Computed values

Ba2AlTaO6 (barium aluminum tantalum oxide) (space group P4/mmm, tetragonal)
functional: DFT-PBEsol
bulk modulus B0: 173 GPa

NbAs (niobium arsenide) (space group P-6m2, hexagonal)
functional: PBE+D3(BJ)-ATM
bulk modulus B0: 172 GPa
measured: NbAs (tetragonal, I41md): bulk modulus = 180 GPa (high-pressure XRD)

CdZnSc4O8 (cadmium zinc scandium oxide) (space group F-43m, cubic)
functional: MACE-MPA-0+D3(BJ) (machine-learned potential)
bulk modulus B0: 156 GPa

Sn3N4 (space group P63)
functional: PET-OMAD-S (machine-learned potential)
bulk modulus B0: 110 GPa
measured: Sn3N4 (γ, spinel, Fd-3m): bulk modulus = 149 GPa (equation of state)